ordered CdTe0.25S0.75 (P-43m) by Stillinger-Weber (force field) => E_mix (ref. CdS and CdTe, both F-43m) 33.92 meV/atom
Sb3TeSe2 (P-3m1), sulfur-for-tellurium substitution, on 1 of 8 sublattice sites by PBE+D3(BJ) => calculated energy of the lowest unoccupied state relative to the highest occupied state 0.108 eV
LiInSe2 (Pna2_1) by GGA-PBE => volume 27.1 Å^3/atom
In2AlSb3(100) surface (I-4m2), 6.8 Å thin film by GGA-PBEsol => conduction band minimum below the vacuum level 4.66 eV
Al4HfZrC5 (Cm), silicon-for-carbon substitution (site 5 of 5), on 1 of 15 sublattice sites by GGA-PBE => substitution energy E_sub 1.58 eV
CaIn(100) surface (I4/mmm), 3.6 Å thin film by GGA-PBEsol => electronic DOS in a window of about ±0.2 eV centered on the Fermi energy 1.120 states/eV per atom
L10 IrMn by GGA-PBE => unit-cell parameter a 2.711 Å, lattice parameter c 3.613 Å; vs experiment: a = 2.726, c = 3.643 Å (diffraction)
VB2 (Cmmm) by GGA-PBEsol => volume 7.7 Å^3/atom; vs experiment: VB2 (P6/mmm): volume = 7.93 Å³/atom (295 K, diffraction)